Calculated properties

Formula & Space group & Functional & Volume per atom [Å³/atom] & experiment \\
\hline
AgSb & P4/mmm & r2SCAN & 23 & - \\
zinc-blende GaAs & F-43m & r2SCAN & 23 & volume 22.59 Å³/atom (diffraction) \\
Hf$_2$TiSiO$_8$ & I$\bar{4}$m2 & r2SCAN & 11 & - \\
B1 zirconium nitride & - & PBE & 12 & volume 11.99 Å³/atom (diffraction) \\
ScAlIn$_2$O$_6$ & R3 & PBEsol & 11 & - \\
CdPbO$_2$ & P4mm & rVV10 & 19 & - \\
Ta4Nb2C3 & Cm & r2SCAN & 14 & - \\
MgZn$_2$As$_2$P$_4$ & P$\bar{4}$2m & PET-MAD-S 1.6 (machine-learned potential) & 21 & - \\